compound & symmetry & functional & remark & result & experimental value \\
\hline
anatase (titania) & - & PBE & - & lattice parameter a 3.799 Å; c 9.701 Å & a = 3.785, c = 9.513 Å (anatase, powder, diffraction database) \\
graphite (carbon) & P6₃/mmc & revTPSS & it relaxed far from the starting structure & lattice parameter a 2.464 Å; c 30.137 Å & a = 2.461, c = 6.708 Å (graphite, 288 K, X-ray diffraction) \\
GdNi & Cmcm & RPBE & - & lattice parameter a 3.841 Å; cell parameter along the b axis 10.580 Å; c 4.229 Å & a = 3.764, b = 10.329, c = 4.242 Å (diffraction, on the paper's own axes) \\
potassium tetrasilicate & P6₃/m & PBEsol & - & lattice parameter a 6.614 Å; c 9.567 Å & a = 6.612, c = 9.51 Å (diffraction) \\
D024 HfPd₃ & P6₃/mmc & vdW-DF-cx & - & lattice parameter a 5.591 Å; c 9.170 Å & a = 5.606, c = 9.211 Å (TiNi3 type) \\
tetragonal dimanganese antimonide & - & PBE+D3 & - & lattice parameter a 3.864 Å; c 6.315 Å & a = 4.09, c = 6.57 Å (C38 type) \\
ferroelectric sodium nitrite & - & RPBE & - & lattice parameter a 3.831 Å; cell parameter along the b axis 5.586 Å; c 5.755 Å & a = 3.518, b = 5.382, c = 5.535 Å (120 K, on the paper's own axes) \\
B2 ScPt & Pm-3m & r2SCANh & - & lattice parameter a 3.281 Å & a = 3.27 Å (CsCl type) \\
LuNi & Pnma & PBE & - & lattice parameter a 6.951 Å; cell parameter along the b axis 4.064 Å; c 5.350 Å & - \\
ω-tungsten diboride & - & HSEsol & - & lattice parameter a 2.995 Å; c 13.821 Å & a = 2.986, c = 13.887 Å (polycrystal, Guinier X-ray powder diffraction) \\
fluorite-type AuGa₂ & - & optB88-vdW & - & lattice parameter a 6.237 Å & a = 6.075 Å (fluorite type) \\
indium vanadate & Cmcm & LAK & - & lattice parameter a 5.776 Å; cell parameter along the b axis 8.566 Å; c 6.701 Å & a = 5.758, b = 8.53, c = 6.587 Å (powder X-ray diffraction, on the paper's own axes) \\
cesium tetrachloromercurate & Pnma & r2SCAN+D4 & - & lattice parameter a 9.912 Å; cell parameter along the b axis 7.504 Å; c 13.446 Å & a = 9.789, b = 7.541, c = 13.418 Å (diffraction, on the paper's own axes) \\
YCd₄O(BO₃)₃ & Cm & HSE06+D3 & - & lattice parameter a 7.870 Å; cell parameter along the b axis 15.634 Å; c 3.465 Å; lattice angle β 99.95 degrees & - \\
B1 magnesium sulphide & - & MS2 & - & lattice parameter a 5.182 Å & a = 5.2 Å (298 K, X-ray powder diffraction) \\
stannite CCoTS & - & AM05 & - & lattice parameter a 5.324 Å; c 10.553 Å & a = 5.402, c = 10.805 Å (stannite, 300 K) \\
α-aluminum oxide & - & HSE06+D3 & - & lattice parameter a 4.722 Å; c 12.889 Å & a = 4.75, c = 12.96 Å (corundum) \\
TiCoSn & F-43m & HSEsol & - & lattice parameter a 5.908 Å & a = 6.009 Å (diffraction) \\
monoclinic cadmium metasilicate & - & PBE & - & lattice parameter a 7.071 Å; cell parameter along the b axis 7.359 Å; c 15.314 Å; lattice angle β 95.23 degrees & a = 6.946, b = 7.256, c = 15.07 Å (on the paper's own axes) \\
Na₂In₂SiS₆ & Cc & HSE06 & - & lattice parameter a 12.045 Å; cell parameter along the b axis 7.972 Å; c 12.354 Å; lattice angle β 108.09 degrees & - \\
hexagonal YAlO3 & P63/mmc & HSE06+D3 & - & lattice parameter a 3.424 Å; c 11.276 Å & a = 3.678, c = 10.52 Å (hexagonal) \\
calcium acetylide & I4/mmm & r2SCAN & - & lattice parameter a 3.864 Å; c 6.389 Å & a = 3.89, c = 6.38 Å (I, tetragonal) \\
SrAuSi₃ & I4mm & optB88-vdW & - & lattice parameter a 4.479 Å; c 9.902 Å & a = 4.409, c = 9.947 Å \\
α-ZrPt & - & HSE06 & - & lattice parameter a 3.355 Å; cell parameter along the b axis 10.400 Å; c 4.331 Å & - \\